Benchmark for B2 ScPt (Pm-3m)

Lattice constant a: calculated: PBEsol 3.26 Å; BEEF-vdW 3.315 Å; SCAN 3.262 Å; vdW-DF-cx 3.263 Å; r2SCAN 3.285 Å; vdW-DF2 3.379 Å; r2SCAN0 3.277 Å; LDA 3.229 Å; HSE06 3.28 Å; HSE06+D3 3.231 Å; r2SCAN+D4 3.275 Å; PBE 3.303 Å; rVV10 3.323 Å; PBE0 3.287 Å | lab: 3.268 Å
Formation energy: calculated: BEEF-vdW, with its ensemble's spread -1.21 eV/atom; revTPSS -1.163 eV/atom; HSE06 -1.343 eV/atom; RPBE -1.203 eV/atom; LDA -1.24 eV/atom; PET-OMat-S (machine-learned potential) -1.212 eV/atom; AM05 -1.174 eV/atom; PET-OMATPES (a learned potential that was trained on r2SCAN), at its own relaxed structure and not DFT's -1.315 eV/atom; r2SCAN -1.304 eV/atom; PBE -1.217 eV/atom; rVV10 -1.231 eV/atom; SCAN -1.473 eV/atom; PBEsol -1.207 eV/atom; HSE06, corrected for spin-orbit coupling -1.31 eV/atom | lab: -209.6 kJ/mol, or -1.086 eV/atom (formation enthalpy)